Simulation summary

| compound | symmetry | system | method | remark | highest zone-center phonon frequency [cm-1] | observed |
|---|---|---|---|---|---|---|
| monoclinic In₃AsS₃ | Cm, no. 8 | under uniaxial strain of +4.5% in the [001] direction, other dimensions fixed | HSE06 hybrid DFT | without LO-TO splitting | 348 | - |
| orthorhombic AgScBaS₂Se | Cmcm, no. 63 | pressure: 2 GPa | r2SCAN meta-GGA | without LO-TO splitting | 314 | - |
| cubic Mg-Nb-Zn-Ni compound MgNbZnNi | F-43m, no. 216 | - | DFT-LDA | without LO-TO splitting | 306 | - |
| tetragonal Al-W-Mo compound Al₂WMo | P4mm, no. 99 | - | HSE06 hybrid DFT | without LO-TO splitting | 373 | - |
| rhombohedral Hg₃MgS₂Te₂ | R3m, no. 160 | biaxial ε_∥ = +2%, (0001) plane | vdW-DF2 | without LO-TO splitting | 237 | - |
| monoclinic Zr-Co-Ni compound Zr₂CoNi | P2₁/m, no. 11 | - | EAM (force field) | doubtful: it relaxed to a cell whose proportions differ from the given one's by over 8%; without LO-TO splitting | 277 | - |
| orthorhombic Cd₃Zn₂Se₂Te₃ | Imm2, no. 44 | pressure: 2 GPa | DFT (PBEsol) | without LO-TO splitting | 204 | - |
| CBrN | Pmmn | at 8 GPa | DFT-LDA | without LO-TO splitting | 2213 | CBrN (Pmmn) at ambient pressure: highest zone-centre phonon = 2190 cm⁻¹ (polycrystal, 78 K, Raman) |